Task: estimate the r²SCAN result for monoclinic SnGe2O6 in No. 5.
Answer: cell volume per atom 14.7 Å³/atom

Q: What does PBEsol give for tetragonal Hf3Ge2 in No. 127?
A: The lattice constant a is 7.076 Å and the c-axis lattice parameter is 3.650 Å.
When it is measured, a = 7.06, c = 3.72 Å (U3Si2 type).

Task: estimate the PBE result for the (110) surface of CoNiSi2 in P4/mmm (11.8 Å film).
Answer: density of electronic states g(E) within roughly 0.2 eV on either side of the Fermi level 0.575 states/eV per atom

Task: estimate the WC result for C substituting for N (site 1 of 2) in β-Si3N4 in P63/m (1 in 16).
Answer: net spin magnetisation per cell 1 μB and maximum local spin moment 0.523 μB

Task: estimate the LDA result for the (0001) surface of Fe3Ni2 in R-3m (4.1 Å film).
Answer: magnetization M 1.97 μ_B/atom

Task: estimate the PBEsol result for alpha-LiFeO2-type InLiO2 (001) (7.0 Å film).
Answer: VBM depth below vacuum 5.35 eV

Task: estimate the HSE06@PBE result for trigonal BeCl2 in No. 164.
Answer: calculated smallest direct gap 7.677 eV

Q: What does r²SCAN give for the (10-10) surface of VTaC2 in R-3m (3.6 Å film)?
A: The electron work function is 3.90 eV.

Task: estimate the MACE-MPA-0+D3(BJ) (machine-learned potential) result for W2MoS4Se2 in Cm.
Answer: Voigt–Reuss–Hill shear modulus 48.07 GPa, Young's modulus (Voigt–Reuss–Hill average) 118.0 GPa and Hill-averaged Poisson ratio 0.228

Task: estimate the PBE result for a neutral Co-on-Ni antisite in CoPtNi in P3m1 (27-atom cell, from the pure elements).
Answer: defect formation enthalpy ΔH_f -0.04 eV

Q: What does LDA (VWN) give for gamma AlTi (110) (10.0 Å film)?
A: The calculated bandgap is 0.00 eV.
When bulk AlTi (phase not stated) is measured, the band gap is 0 eV (metallic, no gap).

Task: estimate the r²SCAN result for a neutral Cd interstitial in CdSn2Te3 in P-3m1 (24-atom cell, from the pure elements) (remark: doubtful).
Answer: defect formation enthalpy ΔH_f 1.37 eV

Q: What does PET-OMat-S (machine-learned potential) give for tetragonal Pt3Pd5 in No. 139?
A: The isotropic aggregate V_S is 1.753 km s⁻¹ and the Debye temperature Θ_D from the average sound velocity is 237.4 K.

Task: estimate the r2SCAN+rVV10 result for a (001) film of PdGe (about 10 Å thick, with Al for the outermost Ge).
Answer: electron work function 4.19 eV

Task: estimate the PBE result for tetragonal NiPtFeTa in No. 99.
Answer: density of electronic states g(E) within roughly 0.4 eV on either side of the Fermi level 0.950 states/eV per atom, spin polarisation in the vicinity of the Fermi level -38.65 % and maximum local spin moment 2.881 μB

Task: estimate the PBE result for a Ni-on-Pt substitution in trigonal Al3Pt2 in No. 164 (1 in 12).
Answer: density of electronic states g(E) within roughly 0.4 eV on either side of the Fermi level 0.200 states/eV per atom

Task: estimate the PBE+D3(BJ) result for a two-dimensional crystal of CdI2-type TiTe2 (3 layers).
Answer: electron work function 4.83 eV
In experiments on TiTe2 (1T-CdI2 type, P-3m1), the work function is 5.5 eV ((001) face, very-low-energy electron diffraction).

Task: estimate the PET-OMAD-S (machine-learned potential) result for neutral interstitial Sc in trigonal AgScGe in No. 157 (27-atom cell, from the pure elements) (remark: doubtful: a label or description may not fit the structure that was computed).
Answer: defect formation enthalpy ΔH_f 2.88 eV

Task: estimate the vdW-DF-C09 result for the neutral H vacancy in hexagonal PbHCl in No. 194 (24-atom cell).
Answer: density of electronic states g(E) within roughly 0.4 eV on either side of the Fermi level 0.155 states/eV per atom

Task: estimate the PBEsol+D3(BJ) result for a two-dimensional crystal of rhombohedral Ga2SeS in No. 160 (3 layers) (remark: doubtful).
Answer: VBM depth below vacuum 5.17 eV

Task: estimate the HSE06@PBE result for a two-dimensional crystal of monoclinic MoWSe4 in No. 12 (2 layers).
Answer: calculated bandgap 1.68 eV
Measurements on Mo0.5W0.5Se2 (monolayer, P63/mmc) find an optical gap of 1.57 eV (monolayer, 300 K, photoluminescence).

Q: What does PBEsol give for rhombohedral AlInCaO4 (11-20) in No. 160 (8.5 Å film)?
A: The VBM depth below vacuum is 4.96 eV.

Task: estimate the PBE result for a neutral P vacancy (site 2 of 4) in GaAl2P2As in P1 (24-atom cell).
Answer: average nearest-neighbor outward relaxation at the defect site -0.112 Å and maximum displacement of a host atom from its unrelaxed position 0.558 Å

Task: estimate the HSEsol result for a two-dimensional crystal of InSb3Se3TeS2 (remark: doubtful).
Answer: electron affinity (EA) 4.57 eV

Q: What does r2SCAN+D3(BJ) give for a sheet of TiSTe in P3m1 (3 layers)?
A: The calculated bandgap is 0.00 eV.

Q: What does LAK give for SrCaScVO6 in I-4 (remark: doubtful: it includes the strain energy of another functional's geometry)?
A: The alloy formation enthalpy from the I4/m parent compounds Sr2ScVO6 and Ca2ScVO6 is 5.456 meV per atom.

Task: estimate the PBEsol result for cubic MgTe (110) in No. 225 (16.7 Å film).
Answer: electron affinity (EA) 4.32 eV

Task: estimate the rev-vdW-DF2 result for neutral interstitial Te in trigonal MoWTe4 in No. 164 (36-atom cell).
Answer: maximum displacement of a host atom from its unrelaxed position 1.900 Å

Q: What does PBEsol give for AlTi2C MAX phase (10-10) in No. 194 (8.0 Å film)?
A: The electron work function is 3.41 eV.

Q: What does PBEsol give for hexagonal TiKPBr2 in No. 187?
A: The density of electronic states g(E) within roughly 0.4 eV on either side of the Fermi level is 0.295 states/eV per atom.

Q: What does PBE give for orthorhombic ZrHfSi2 (010) in No. 26 (15.9 Å film)?
A: The electron work function is 3.86 eV.

Task: estimate the PET-OMat-S (machine-learned potential) result for PdNiBi2 in P-3m1.
Answer: Voigt–Reuss–Hill shear modulus 31.42 GPa, Young's modulus (Voigt–Reuss–Hill average) 84.20 GPa, C11 122.0 GPa, C12 70.55 GPa, C13 66.90 GPa and C33 136.2 GPa